Computed values

LaYNi2Te5 (P1) | r²SCAN+rVV10 | largest local moment 0.92 Bohr magnetons | μ_0M_s 0.01 T | modulus of the electron spin polarization P(E_F) 30 %
PbF2 (plumbous fluoride) (P-62m) | r²SCAN, harmonic | r2SCAN wavenumber of the lowest Γ-point optical phonon (negative when imaginary) -62 cm-1 | max. phonon frequency at q = 0 (r2SCAN, without NAC) 366 cm-1 | minimum r2SCAN phonon frequency at cell-doubling zone-boundary points (negative if imaginary) -115 cm-1 | largest imaginary phonon frequency (r2SCAN, given as negative, 0 if none) -115 cm-1 | maximum phonon energy ħω_max (r²SCAN) 367 cm-1; vs measured: PbF2 (Fm-3m): highest zone-centre phonon 257 cm⁻¹ (300 K, Raman scattering)
Cs9(CN)2I7 (C2/m) | SCAN | formation enthalpy -1.32 eV/atom
Pb2Mo2O(P2O7)2 (P-1) | the RPA on the spins' coupling (on r²SCAN+U's orbitals) | RPA energy gain of ferromagnetic over antiparallel alignment -139 meV per magnetic atom | J_RPA for the M–X–M superexchange path -139.0 meV
Al3Si (P2/c) | DFT-r2SCAN | net magnetic moment μ 0.00 Bohr magnetons per atom
BaBiS2F (Pmn21) | r²SCAN+rVV10 | shear modulus G 17 GPa | Young's modulus 45 GPa
rock-salt scandium monoarsenide (Fm-3m), species: H2O O2, start: crystal | DFT-r2SCAN | energy liberated on incorporation of H2O 1.81 eV per molecule | H2O uptake by weight in the first reaction step 22.5 % | energy liberated on incorporation of O2 8.61 eV per molecule | O2 uptake by weight in the first reaction step 20.0 %
Y5C3P (P2/m) | DFT-r2SCAN | mass density 4.87 g/cc | energy above the convex hull of competing phases 62 meV/atom | atomisation energy per atom 5.90 eV/atom | density of states at the Fermi level 0.13 per eV per atom
Rb2KI2 (P3m1), (01-14) surface | r²SCAN+rVV10 | surface energy σ 0.14 J/m^2
YInW2N6 (P2_1/c) | DFT-r2SCAN | mass density 7.49 g/cc | energy above the convex hull of competing phases 59 meV/atom | atomisation energy per atom 5.83 eV/atom
AgAuIn3AsTe4 (C2) | r²SCAN+rVV10 | net magnetic moment μ 0.00 Bohr magnetons per atom
Bi2CuCoO6 (P2_1/c) | HSE06+D3 | net magnetic moment μ 0.00 Bohr magnetons per atom
Mo3ReO12 (Pc) | r²SCAN+U | volume per atom 13.5 Å³ per atom
As4Te2S4 (I41/amd) | r²SCAN+rVV10 | mass density 3.07 g/cc | energy above the convex hull of competing phases 172 meV/atom | atomisation energy per atom 2.91 eV/atom
Hf5C2 (R-3m) | DFT-r2SCAN | mass density 12.84 g/cc | atomisation energy per atom 7.34 eV/atom | density of states at the Fermi level 0.378 per eV per atom
Al8Cr3O15 (P2/m) | r²SCAN+U | largest local moment 2.83 Bohr magnetons | μ_0M_s 0.00 T | energetic preference for ferromagnetism over the lowest-lying alternative ordering -362 meV per magnetic atom
GeSb2S7 (P6_3cm) | r²SCAN+rVV10 | volume per atom 26.4 Å³ per atom
CaAuO2 (Pmmm), nonmagnetic calculation | DFT-r2SCAN | mass density 7.67 g/cc | atomisation energy per atom 4.54 eV/atom | density of states at the Fermi level 0.111 per eV per atom
AgHg2FeTe4 (I-42m) | r²SCAN+rVV10 | energy above the convex hull of competing phases 51 meV/atom
RhSF (P63mc) | DFT-HSE06 | calculated electronic band gap 2.49 eV
Zn3NiFe8O16 (C2) | r²SCAN+U | formation enthalpy -1.65 eV/atom
OsGaAl (Fdd2) | DFT-r2SCAN | formation enthalpy -0.43 eV/atom
Ni2Pd3 (P4/nmm) | DFT-PBEsol | largest local moment 0.90 Bohr magnetons | μ_0M_s 0.44 T | modulus of the electron spin polarization P(E_F) 74 % | energetic preference for ferromagnetism over the lowest-lying alternative ordering 6 meV per magnetic atom
Ge3Se4 (R-3m), nonmagnetic calculation | r²SCAN+rVV10 | formation enthalpy -0.20 eV/atom
Ba4TiIr2O12 (R-3m) | DFT-HSE06 | calculated electronic band gap 2.27 eV
In4B (R-3m) | DFT-r2SCAN | calculated electronic band gap 0.00 eV
IrV2O7 (P2_1/c) | r²SCAN+rVV10 | volume per atom 10.2 Å³ per atom
La2MgSiO6 (R-3) | r²SCANh | net magnetic moment μ 0.00 Bohr magnetons per atom
FeScSb2O6 (Pcc2) | r²SCAN+U+rVV10 | net magnetic moment μ 0.00 Bohr magnetons per atom
NbVS4 (Pmma) | r²SCAN+rVV10 (remark: the magnetic order is undecided) | net magnetic moment μ 0.30 Bohr magnetons per atom
Ca3LaNi2Co2N4 (Cmm2) | DFT-r2SCAN | formation enthalpy -0.78 eV/atom
hcp iridium (P6_3/mmc), nonmagnetic calculation | DFT-r2SCAN | mass density 22.38 g/cc | atomisation energy per atom 7.03 eV/atom | density of states at the Fermi level 1.112 per eV per atom; vs measured: Ir (Fm-3m): density 22420 kg/m³ (at STP); Ir (fcc, Fm-3m): cohesive energy 6.94 eV per atom